DFT results

We ran DD-r²SCANH with spin-orbit coupling on wittichenite BiCu3S3 (on the r2SCAN structure) and found that its theoretical band gap is 1.16 eV. In experiments on it, the band gap is 1.2 eV (wittichenite).
We ran r²SCAN's gap plus its shift to 300 K, by r²SCAN's harmonic phonons, and in part a learned potential's expansion of a structure that it relaxed and DFT didn't on Er2CdS4 (Fd-3m) (on the r2SCAN structure) (remark: 4f levels left out) and found that its theoretical band gap is 1.45 eV. In experiments on it, the band gap is 1.8 eV (spinel).
We ran hybrid DFT (HSE06) on rock-salt strontium monosulfide (on the r2SCAN+rVV10 structure) and found that its theoretical band gap is 3.45 eV. Measurements on SrS (Fm-3m) find a band gap of 4.1 eV (298 K).
When LiIO3 (P63) is calculated with RPBE, the theoretical band gap is 4.03 eV. As measured, LiIO3 (P63) has a band gap of 4.43 eV (experimental indirect gap at room temperature).
When CsBa2SnS4Cl (P2_1/c, no. 14) (on the r2SCAN+rVV10 structure) is calculated with HISS, the theoretical band gap is 4.28 eV. When CsBa2SnS4Cl (α, monoclinic) is measured, the band gap is 2.6 eV.
When K4Nb2S11 (Pca2_1, no. 29) is calculated with HSEsol, the theoretical band gap is 2.25 eV.
We ran hybrid DFT (HSE06) on lanthanum copper oxyselenide (P4/nmm, no. 129) and found that its theoretical band gap is 2.69 eV. When LaCuOSe (P4/nmm) is measured, the band gap is 2.8 eV (ZrCuSiAs type).
We ran HSEsol on malayaite (CaSnSiO5) and found that its theoretical band gap is 5.46 eV.
We ran hybrid DFT (HSE06) on CsSc(SeO3)2 (Pnma) (on the r2SCAN structure) and found that its theoretical band gap is 5.86 eV. In the lab, it shows an optical gap of 5.2 eV (298 K, UV-vis diffuse reflectance).
We ran PBE0 on BaPd(IO3)4 (P1, no. 1) (on the r2SCAN structure) and found that its theoretical band gap is 4.64 eV. When BaPd(IO3)4 (P1) is measured, the band gap is 1.97 eV (UV-vis diffuse reflectance).
When Mn3Ta2O8 (I4_1/a, no. 88) is calculated with PBE+D3 (remark: D3 may have made this false), the theoretical band gap is 1.60 eV.
When orthorhombic gadolinium orthoaluminate is calculated with HSE06+D3, the theoretical band gap is 6.87 eV. As measured, it has an optical gap of 7.08 eV (host exciton energy).
We ran DFT (r2SCAN) on wurtzite zinc(II) sulfide and found that its theoretical band gap is 2.75 eV. As measured, it has a band gap of 3.91 eV (2H, 2 K, gap at Gamma).
When Gd(NO3)(OH)2 (P2_1, no. 4) is calculated with r²SCANh, the theoretical band gap is 5.27 eV.
We ran B3LYP on Pb3Bi(PO4)3 (Cc, no. 9) (on the r2SCAN structure) and found that its theoretical band gap is 5.48 eV.
We ran DD-RSH-CAM with spin-orbit coupling on vacancy-ordered double perovskite cesium hexaiodotellurate(IV) (on the r2SCAN+rVV10 structure) and found that its theoretical band gap is 2.11 eV. Measurements on Cs2TeI6 (Fm-3m) find an optical gap of 1.59 eV (approximate, UV-visible diffuse reflectance).
When CaTa2O6 (Pnma) is calculated with r²SCANh, the theoretical band gap is 4.96 eV. In experiments on CaTa2O6 (phase not stated), the band gap is 4.0 eV.
When tetragonal barium tungsten oxide is calculated with PBE0, the theoretical band gap is 7.19 eV.
When SrCu2O2 (I4_1/amd, no. 141) (on the r2SCAN structure) is calculated with DD-r²SCANH with spin-orbit coupling, the theoretical band gap is 3.53 eV. In the lab, SrCu2O2 (I41/amd) shows a band gap of 3.3 eV (tetragonal, direct).
We ran DFT-PBEsol on Ba4Ga4SnSe12 (P-421c) and found that its theoretical band gap is 1.37 eV. When it is measured, the band gap is 2.16 eV (tetragonal).
When Ba2HgS5 (Pnma, no. 62) (on the r2SCAN+rVV10 structure) is calculated with hybrid DFT (HSE06), the theoretical band gap is 2.69 eV.
When marcasite chromium diantimonide is calculated with HSE06, corrected for spin-orbit coupling, the theoretical band gap is 0.00 eV. In the lab, it shows a band gap of 0.16 eV (marcasite/loellingite type, 300 to 550 K, thermal gap, from slope Eg/2kT, resistivity vs temperature).
When B1 praseodymium monoarsenide (on the r2SCAN+rVV10 structure) is calculated with HISS (remark: 4f levels left out), the theoretical band gap is 0.00 eV.
When Ba2YInSe5 (Cmc2_1, no. 36) (on the r2SCAN+rVV10 structure) is calculated with mTASK, the theoretical band gap is 2.54 eV. In the lab, it shows a band gap of 2.31 eV (powder, diffuse reflectance).
We ran B3LYP on high-temperature germanium disulphide (remark: it relaxed far from the starting structure) and found that its theoretical band gap is 3.76 eV. In the lab, GeS2 (amorphous) shows an optical gap of 3.07 eV (298 K, Tauc gap).
We ran PBE+D3 on orthorhombic calcium dichloride (Pnnm, no. 58) and found that its theoretical band gap is 5.48 eV. As measured, CaCl2 (Pnnm) has a band gap of 10.5 eV (single crystal, XPS and quantum yield).
When ThOTe (P4/nmm) is calculated with B3LYP (remark: it relaxed far from the starting structure), the theoretical band gap is 2.17 eV. In experiments on it, the optical gap is 1.45 eV (at an unstated temperature, by optical absorption, on a single crystal).
We ran HSE06+D3 on ErPO4 (I41/amd) (remark: 4f levels left out) and found that its theoretical band gap is 8.24 eV.
When orthorhombic caesium lead bromide is calculated with revPBE+D3, the theoretical band gap is 2.14 eV.
We ran RPBE on TlCr5Se8 (C2/m) and found that its theoretical band gap is 0.57 eV.
We ran r²SCAN+D4 on zirconium oxide (P4_2/nmc, no. 137) and found that its theoretical band gap is 4.61 eV. Experiment gives it a band gap of 5.8 eV (tetragonal).
We ran AM05 on mercury(II) sulfate (Pmn2_1, no. 31) and found that its theoretical band gap is 1.53 eV. Experiment gives HgSO4 (Pmn21) a band gap of 4.13 eV (298 K, UV-Vis-NIR transmittance).